Calculated properties

compound	symmetry	expt.	method	remark	result
Sn5Se9	No. 166	-	HSE06 hybrid DFT	-	calculated least direct gap 0.21 eV
Tl2LaCl5	No. 62	-	HSE06 hybrid DFT	-	calculated least direct gap 4.35 eV; calculated band gap with spin-orbit coupling 4.04 eV
CsRbSm2S4	Pmma	-	r2SCAN meta-GGA	4f levels left out	calculated least direct gap 2.63 eV
SrCdHf2O6	No. 148	-	HSE06 hybrid DFT	-	calculated least direct gap 5.17 eV
gallium(III) phosphate	No. 13	GaPO4 (P3121): band gap 7.1 eV; GaPO4 (trigonal, P3121): density 3.567 g/cm³	HSE06 hybrid DFT	-	calculated least direct gap 6.65 eV; density 3.39 g/cm³; energy above competing phases 12 meV/atom
ordered BeTe0.25Se0.75	No. 121	-	HSE06 hybrid DFT	-	calculated least direct gap 3.09 eV; calculated band gap with spin-orbit coupling 2.88 eV
ordered In0.5Ga0.5S	No. 31	-	HSE06 hybrid DFT	-	calculated least direct gap 2.85 eV
In2AlN3	No. 36	-	HSE06 hybrid DFT	-	calculated least direct gap 2.06 eV; calculated band gap with spin-orbit coupling 2.06 eV
CuGaTeSe	No. 9	CuGaTeSe (I-42d): band gap 1.5 eV (film, optical transmittance and reflectance)	r²SCAN+rVV10	-	calculated least direct gap 0.64 eV
Sc3In3Se4S2	P-3m1	-	HSE06 hybrid DFT	-	calculated least direct gap 1.63 eV; calculated band gap with spin-orbit coupling 0.52 eV
In2Cr3O12	No. 198	-	HSE06 hybrid DFT	-	calculated least direct gap 3.99 eV
Ba2CaH6	No. 64	-	HSE06 hybrid DFT	-	calculated least direct gap 3.40 eV
Ba4IrO7	No. 5	-	HSE06 hybrid DFT	-	calculated least direct gap 2.01 eV
KNa2AuO2	Ibam	-	HSE06 hybrid DFT	-	calculated least direct gap 3.06 eV; calculated band gap with spin-orbit coupling 2.72 eV
CaMgAl2Si2N6	No. 1	-	r2SCAN meta-GGA	-	calculated least direct gap 4.63 eV
perovskite neodymium scandium oxide	-	NdScO3 (Pnma): optical gap 5.52 eV (extrapolated as a direct edge, at an unstated temperature, by spectroscopic ellipsometry, on a film)	HSE06 hybrid DFT	4f levels left out	calculated least direct gap 6.15 eV